Within vdW-DF, ordered Mn2FeAl0.5Ga0.5 (#47) (1 + 1 superlattice) is found to have a theoretical bandgap of 0.00 eV.
Within HISS, CoPdGe2 (#26) (1 + 1 superlattice) is found to have a theoretical bandgap of 0.00 eV.
Within LDA, AgCuCdSnSe4 (#82) is found to have a theoretical bandgap of 0.00 eV.
SrPd2Ga (Pmmn) was studied in rMS-RPBEl, where its theoretical bandgap equals 0.00 eV.
Within LDA, ordered AgAl0.5Ga0.5O2 (#166) (1 + 1 superlattice) is found to have a theoretical bandgap of 1.02 eV.
Within HSE, Rb2Sn2AsBi (#156) is found to have a theoretical bandgap of 0.39 eV.
LaWN2 (#123) was studied in HSE, where its theoretical bandgap equals 0.00 eV.
Within HISS, sylvite (potassium chloride) is found to have a theoretical bandgap of 7.19 eV. Measurements on KCl (Fm-3m) find a band gap of 8.7 eV (single crystal, direct).
Within rMGGAC, AgHgAlGaO4 (#156) (1 + 1 superlattice) is found to have a theoretical bandgap of 0.00 eV.
Within evGW@r²SCAN, ordered K0.5Na0.5NbO3 (#123) (1 + 1 superlattice) (remark: doubtful: differences from other cells or methods may come from unequal k-meshes, smearings or other settings) is found to have a theoretical bandgap of 3.16 eV.
Within GGA-PBEsol, chalcopyrite CuAlSe2 (I-42d) is found to have a theoretical bandgap of 0.95 eV. Experiment gives it a band gap of 2.71 eV (chalcopyrite).
ordered Sr0.5Ca0.5GeN (#99) (1 + 1 superlattice) was studied in GGA-PBEsol, where its theoretical bandgap equals 0.00 eV.
Within r²SCAN+D3(BJ), ZrVTe4 (P-3m1) (1 + 1 superlattice) is found to have a theoretical bandgap of 0.00 eV.
Within MS2, ordered Ga2Se1.5S0.5Te (#8) is found to have a theoretical bandgap of 2.06 eV.
Within AM05, Ga2Se2S (#109) is found to have a theoretical bandgap of 1.85 eV.
VMoGe4 (#67) (2 + 2 superlattice) was studied in HSE, where its theoretical bandgap equals 0.00 eV.
Within HSE06+D3, ordered Ga0.5Al0.5Se0.5S0.5 (#156) is found to have a theoretical bandgap of 2.26 eV.
Within r²SCAN-L, V2SnSb (#51) (2 + 2 superlattice) is found to have a theoretical bandgap of 0.00 eV.
Within HISS, TaNi4Zn (#216) is found to have a theoretical bandgap of 0.00 eV.
Within PBEsol+DMFT, Mg2CoCd3 (R-3m) is found to have a theoretical bandgap of 0.00 eV.
Within HSE12, NbSeS (#160) (1 + 1 superlattice) is found to have a theoretical bandgap of 0.00 eV.
Within LDA, a two-dimensional crystal of nickel(II) telluride (two layers, parallel, Te over a deeper Te) is found to have a theoretical bandgap of 0.00 eV.
PdCd4Au2 (P-4m2) was studied in r²SCAN, where its theoretical bandgap equals 0.00 eV.
ordered GeAs0.5P0.5 (#39) (2 + 2 superlattice) was studied in HSE, where its theoretical bandgap equals 0.00 eV.
Within HSE12s, Tb2CuInC (#123) is found to have a theoretical bandgap of 0.00 eV.
delafossite silver aluminate (#166) was studied in BLYP, where its theoretical bandgap equals 1.58 eV. In the lab, AgAlO2 (R-3m) shows an optical gap of 3.6 eV (powder, diffuse reflectance).
Ba8PbGeP2 (P4/mmm) (2 + 2 superlattice) was studied in HSE, where its theoretical bandgap equals 0.00 eV.
A two-dimensional crystal of SnZnS2 (two layers, parallel, S over S) was studied in LDA, where its theoretical bandgap equals 0.00 eV.
Within MS-PBEl, YAsTe (Pnma) is found to have a theoretical bandgap of 0.00 eV.
Within r²SCAN+SOC, CdHgZn4Se2Te4 (#21) (1 + 1 superlattice) is found to have a theoretical bandgap of 0.00 eV.
RuNi (P4/nmm) was studied in GGA-PBEsol, where its theoretical bandgap equals 0.00 eV.
Within LDA, Zr4CoRh (#123) (1 + 1 superlattice) is found to have a theoretical bandgap of 0.00 eV.